DFT results

Compound; Space group; Case; Functional; Result; measured
orthorhombic CoFe₂Pd; Pmmm, no. 47; -; PBEsol; "lattice parameter along the a axis 2.713 Å; unit-cell edge length b 5.661 Å; unit-cell parameter c 9.499 Å; density 9.459 g/cc; nearest-neighbor distance averaged over all atoms 2.445 Å; min. Co–1NN distance 2.450 Å"; -
monoclinic Hg₂Te₃Zn; C2, no. 5; ε_[001] = -0.5%, uniaxial; PBEsol; "lattice parameter along the a axis 7.460 Å; unit-cell edge length b 4.581 Å; unit-cell parameter c 9.999 Å; density 8.262 g/cc; nearest-neighbor distance averaged over all atoms 2.685 Å; min. Hg–1NN distance 2.729 Å"; -
rhombohedral Fe₄MgNiO₈; R3m, no. 160; under an applied pressure of 3 GPa; PBE; "lattice parameter along the a axis 5.939 Å; unit-cell parameter c 14.45 Å; density 4.902 g/cc; nearest-neighbor distance averaged over all atoms 1.941 Å; min. Ni–1NN distance 2.031 Å; longest Ni–neighbour distance in the first coordination sphere 2.079 Å"; -
rhombohedral Co₃IrSi₄; R3, no. 146; under biaxial strain of -3% in the (0001) plane; PBE; "lattice parameter along the a axis 6.212 Å; unit-cell parameter c 8.073 Å; density 8.890 g/cc; nearest-neighbor distance averaged over all atoms 2.322 Å; min. Si–1NN distance 2.311 Å; longest Si–neighbour distance in the first coordination sphere 2.898 Å"; -
Ta2O5; Pmm2; -; PBE; "lattice parameter along the a axis 3.866 Å; unit-cell edge length b 7.416 Å; unit-cell parameter c 6.231 Å; density 8.215 g/cc; nearest-neighbor distance averaged over all atoms 1.949 Å"; Ta2O5 (rhombic): density 8.2 g/cm³
monoclinic Si₂TaZr; P2₁/m, no. 11; -; PBEsol; "lattice parameter along the a axis 5.131 Å; unit-cell edge length b 3.764 Å; unit-cell parameter c 6.653 Å; density 8.488 g/cc; nearest-neighbor distance averaged over all atoms 2.537 Å; β (conventional cell) 91.43 deg"; -
HfS₂Se₂Zr; -; sheet; PBE; "lattice parameter along the a axis 3.730 Å; unit-cell edge length b 6.456 Å; nearest-neighbor distance averaged over all atoms 2.611 Å; out-of-plane distance between the outermost atoms 3.247 Å; min. Hf–1NN distance 2.568 Å; longest Hf–neighbour distance in the first coordination sphere 2.692 Å"; -
rhombohedral AlGa₂InO₆; R3, no. 146; ε_[0001] = +1.5%, uniaxial; PBEsol; "lattice parameter along the a axis 5.072 Å; unit-cell parameter c 13.68 Å; density 6.165 g/cc; nearest-neighbor distance averaged over all atoms 1.937 Å; min. O–1NN distance 1.902 Å; longest O–neighbour distance in the first coordination sphere 2.271 Å"; -
trigonal AlInN₃Sc; P3m1, no. 156; ε_[112̄0] = +0.75%, uniaxial; r²SCAN; "lattice parameter along the a axis 3.124 Å; unit-cell parameter c 30.50 Å; density 5.864 g/cc; nearest-neighbor distance averaged over all atoms 2.170 Å; min. Sc–1NN distance 2.203 Å; longest Sc–neighbour distance in the first coordination sphere 2.238 Å"; -
LiTaO3; R-3c; at 16 GPa; PBEsol; "lattice parameter along the a axis 5.047 Å; unit-cell parameter c 13.28 Å; density 8.021 g/cc; nearest-neighbor distance averaged over all atoms 1.866 Å; min. Li–1NN distance 1.844 Å; longest Li–neighbour distance in the first coordination sphere 1.844 Å"; "LiTaO3 (3m, R3c) at ambient pressure: density 7.45 g/cm³ (single crystal); LiTaO3 (trigonal, R-3c) at ambient pressure: a = 5.22, c = 13.763 Å"
ZnHgSeTe; Pmm2; -; PBE; "lattice parameter along the a axis 4.354 Å; unit-cell edge length b 4.406 Å; unit-cell parameter c 6.247 Å; density 6.547 g/cc; nearest-neighbor distance averaged over all atoms 2.620 Å"; -
orthorhombic MnNbZr; Imma, no. 74; ε_[001] = +1.6%, uniaxial; PBE; "lattice parameter along the a axis 5.262 Å; unit-cell edge length b 5.490 Å; unit-cell parameter c 7.206 Å; density 7.629 g/cc; nearest-neighbor distance averaged over all atoms 2.729 Å; min. Nb–1NN distance 2.619 Å"; -
GeSi2C2Sn; Imm2; -; r²SCAN; "lattice parameter along the a axis 3.113 Å; unit-cell edge length b 11.48 Å; unit-cell parameter c 4.973 Å; density 5.074 g/cc; nearest-neighbor distance averaged over all atoms 2.047 Å"; -
tetragonal AgOSY; I4̄m2, no. 119; under an applied pressure of 6 GPa; PBE; "lattice parameter along the a axis 5.135 Å; unit-cell parameter c 10.41 Å; density 5.923 g/cc; nearest-neighbor distance averaged over all atoms 2.451 Å; min. S–1NN distance 2.568 Å; longest S–neighbour distance in the first coordination sphere 2.628 Å"; -
trigonal Ge₄SiSn₃; P3m1, no. 156; under biaxial strain of -3.6% in the (112̄0) plane; PBEsol; "lattice parameter along the a axis 4.132 Å; unit-cell parameter c 13.35 Å; density 5.503 g/cc; nearest-neighbor distance averaged over all atoms 2.481 Å; min. Sn–1NN distance 2.569 Å; longest Sn–neighbour distance in the first coordination sphere 2.760 Å"; -
orthorhombic C₂Ge₂PbSi₃; Cmm2, no. 35; -; r²SCAN; "lattice parameter along the a axis 6.347 Å; unit-cell edge length b 7.906 Å; unit-cell parameter c 5.373 Å; density 5.676 g/cc; nearest-neighbor distance averaged over all atoms 2.105 Å; min. Pb–1NN distance 2.498 Å"; -
orthorhombic GeHfSiTi; Pmm2, no. 25; under an applied pressure of 2 GPa; PBE; "lattice parameter along the a axis 3.793 Å; unit-cell edge length b 7.501 Å; unit-cell parameter c 4.694 Å; density 8.134 g/cc; nearest-neighbor distance averaged over all atoms 2.637 Å; min. Hf–1NN distance 2.735 Å"; -
tetragonal ClFe₂P; P4mm, no. 99; ε_[110] = -1%, uniaxial; rev-vdW-DF2; "lattice parameter along the a axis 3.421 Å; unit-cell parameter c 5.689 Å; density 4.443 g/cc; nearest-neighbor distance averaged over all atoms 2.313 Å; min. P–1NN distance 2.283 Å; longest P–neighbour distance in the first coordination sphere 2.283 Å"; -
ScSnGeSbSe5; P3m1; -2% biaxial strain in the (0001) plane; rVV10; "lattice parameter along the a axis 3.992 Å; unit-cell parameter c 16.70 Å; density 5.424 g/cc; nearest-neighbor distance averaged over all atoms 2.797 Å; min. Ge–1NN distance 2.781 Å; longest Ge–neighbour distance in the first coordination sphere 2.947 Å"; -
O₃Sn₂Zn; -; sheet; PBE; "lattice parameter along the a axis 3.883 Å; unit-cell edge length b 11.45 Å; nearest-neighbor distance averaged over all atoms 2.105 Å; out-of-plane distance between the outermost atoms 3.020 Å; min. Zn–1NN distance 1.959 Å; longest Zn–neighbour distance in the first coordination sphere 2.062 Å"; -
rock-salt ZrN; Fm-3m; -; PBEsol; "lattice parameter along the a axis 4.544 Å; density 7.450 g/cc; nearest-neighbor distance averaged over all atoms 2.272 Å; shortest interatomic distance involving Zr 2.272 Å"; a = 4.56 Å (cubic, 298 K), density 7.09 g/cm³ (cubic, 298 K)
tetragonal Cd₃SeTe₂; I4̄m2, no. 119; -; PBEsol; "lattice parameter along the a axis 4.503 Å; unit-cell parameter c 18.97 Å; density 5.796 g/cc; nearest-neighbor distance averaged over all atoms 2.731 Å"; -
M'-O₄TaY; -; ε_[010] = +0.5%, uniaxial; PBE; "lattice parameter along the a axis 5.143 Å; unit-cell edge length b 5.567 Å; unit-cell parameter c 5.329 Å; density 7.312 g/cc; nearest-neighbor distance averaged over all atoms 1.991 Å; min. O–1NN distance 1.887 Å"; "O4TaY (M' monoclinic, P2/c): density 7.55 g/cm³ (lightly doped phosphor); O4TaY (P2/c): a = 5.109, c = 5.296 Å (powder, synchrotron X-ray diffraction, on the paper's own axes)"
tetragonal Br₂FNa; P4/mmm, no. 123; under an applied pressure of 1.5 GPa; LDA; "lattice parameter along the a axis 3.414 Å; unit-cell parameter c 7.141 Å; density 4.026 g/cc; nearest-neighbor distance averaged over all atoms 2.369 Å; min. Br–1NN distance 2.328 Å; longest Br–neighbour distance in the first coordination sphere 2.407 Å"; -
W3MoS5Se3; Pm; at 4 GPa; rev-vdW-DF2; "lattice parameter along the a axis 5.506 Å; unit-cell edge length b 3.183 Å; unit-cell parameter c 12.18 Å; density 8.130 g/cc; nearest-neighbor distance averaged over all atoms 2.433 Å; min. W–1NN distance 2.395 Å"; -
trigonal Co₂NiSi₆; P3̄m1, no. 164; ε_[0001] = +2.4%, uniaxial; PBE; "lattice parameter along the a axis 3.781 Å; unit-cell parameter c 9.594 Å; density 4.825 g/cc; nearest-neighbor distance averaged over all atoms 2.326 Å; min. Si–1NN distance 2.313 Å; longest Si–neighbour distance in the first coordination sphere 2.715 Å"; -
rhombohedral Cr₃Fe₂NaO₈; R3̄m, no. 166; -; PBE+U; "lattice parameter along the a axis 6.005 Å; unit-cell parameter c 14.80 Å"; -
Rb2Ni3S4; Fmmm; -; PBEsol; "lattice parameter along the a axis 5.808 Å; unit-cell edge length b 9.859 Å; unit-cell parameter c 13.57 Å; density 4.062 g/cc; nearest-neighbor distance averaged over all atoms 2.443 Å; min. S–1NN distance 2.179 Å"; a = 9.926, b = 13.649, c = 5.875 Å (powder X-ray diffraction, on the paper's own axes)
columbite O₂Ti; -; -; PBE; "lattice parameter along the a axis 4.583 Å; unit-cell edge length b 5.575 Å; unit-cell parameter c 4.931 Å; density 4.211 g/cc; nearest-neighbor distance averaged over all atoms 1.880 Å; min. O–1NN distance 1.880 Å"; a = 4.531, b = 5.501, c = 4.906 Å (powder, on the paper's own axes), density 4.37 g/cm³ (srilankite)
rhombohedral GeSb₂Se₂Te₂; R3̄m, no. 166; under an applied pressure of 3 GPa; PBEsol; "lattice parameter along the a axis 4.030 Å; unit-cell parameter c 37.11 Å; density 6.961 g/cc; nearest-neighbor distance averaged over all atoms 2.845 Å; min. Te–1NN distance 2.843 Å; longest Te–neighbour distance in the first coordination sphere 3.040 Å"; -
Sr2MgWO6; I4/m; +1% uniaxial strain along [001]; LDA; "lattice parameter along the a axis 5.480 Å; unit-cell parameter c 7.981 Å; density 6.641 g/cc; nearest-neighbor distance averaged over all atoms 2.055 Å; min. O–1NN distance 1.911 Å; longest O–neighbour distance in the first coordination sphere 2.063 Å"; unstrained Sr2MgWO6 (tetragonal perovskite, I4/m): a = 5.588 Å (298 K)
tetragonal BaO₃Ti; P4mm, no. 99; -; PBEsol; "lattice parameter along the a axis 3.967 Å; unit-cell parameter c 4.070 Å; density 6.044 g/cc; nearest-neighbor distance averaged over all atoms 2.089 Å; min. Ti–1NN distance 1.840 Å; longest Ti–neighbour distance in the first coordination sphere 2.230 Å"; a = 3.993, c = 4.037 Å (295 K, powder XRD), density 6.017 g/cm³ (theoretical (fully dense) density)